DFT results

Li4CdP2 [R-3m] was studied in hybrid DFT (HSE06), where its calculated band gap equals 1.22 eV.

Li2PdH2 [I4/mmm] was studied in hybrid DFT (HSE06), where its calculated band gap equals 0.00 eV.

rock-salt BaO was studied in evGW0, where its calculated band gap equals 4.06 eV. As measured, it has a band gap of 3.8 eV (cubic, 300 K).

MgCdSn2O6 [Amm2] was studied in hybrid DFT (HSE06), where its calculated band gap equals 3.01 eV.

LiZnNb3O9 [Cc] was studied in hybrid DFT (HSE06), where its calculated band gap equals 4.28 eV.

KIrTe2 [P-3m1] was studied in r²SCAN+rVV10, where its calculated band gap equals 1.12 eV.

BiSeI [Cmc2_1] was studied in hybrid DFT (HSE06), where its calculated band gap equals 2.06 eV. Measurements on BiSeI (Pnma) find a band gap of 1.29 eV (powder, diffuse reflectance).

Within r²SCAN+rVV10, K3BC2N2 [I4/mmm] is found to have a calculated band gap of 1.29 eV.

Within DFT (r2SCAN), YSn3As4 [P4/mmm] is found to have a calculated band gap of 0.00 eV.

NaCa4(BO3)3 [Ama2] was studied in hybrid DFT (HSE06), where its calculated band gap equals 5.91 eV.

Within HSE06+D3, BaSbO2Cl [Cmcm] is found to have a calculated band gap of 4.05 eV.

Within hybrid DFT (HSE06), ordered ZrBr0.5Cl0.5 [R3m] is found to have a calculated band gap of 0.00 eV.

Na2AgAs [Cmcm] was studied in hybrid DFT (HSE06), where its calculated band gap equals 1.22 eV.

Nb2S3Cl4 [P1] was studied in hybrid DFT (HSE06), where its calculated band gap equals 2.45 eV.

Within BEEF-vdW, Cr3Pt [Pm-3n] is found to have a calculated band gap of 0.00 eV.

Hg2SnS4 [I-4] was studied in hybrid DFT (HSE06), where its calculated band gap equals 1.67 eV.

Within hybrid DFT (HSE06), CaZnAs4 [I4_1/a] is found to have a calculated band gap of 1.31 eV.

Ca2SbH [Cmcm] was studied in hybrid DFT (HSE06), where its calculated band gap equals 1.50 eV.

Pb2SeBr2 [Pnma] was studied in hybrid DFT (HSE06), where its calculated band gap equals 2.17 eV.

AgSc2O4H [R-3m] was studied in hybrid DFT (HSE06), where its calculated band gap equals 4.26 eV.

K3Ag3As2 [R-3m] was studied in hybrid DFT (HSE06), where its calculated band gap equals 1.82 eV.

Within hybrid DFT (HSE06), SrAlSiH [P3m1] is found to have a calculated band gap of 1.13 eV. As measured, SrAlSiH (P3m1) has an optical gap of 0.63 eV (at an unstated temperature, by optical absorption).

CsNa2Au3Bi2 [R-3m] was studied in hybrid DFT (HSE06), where its calculated band gap equals 0.31 eV.

Within DD-r²SCANH with spin-orbit coupling, LiBiO2 [P2/c] is found to have a calculated band gap of 4.06 eV.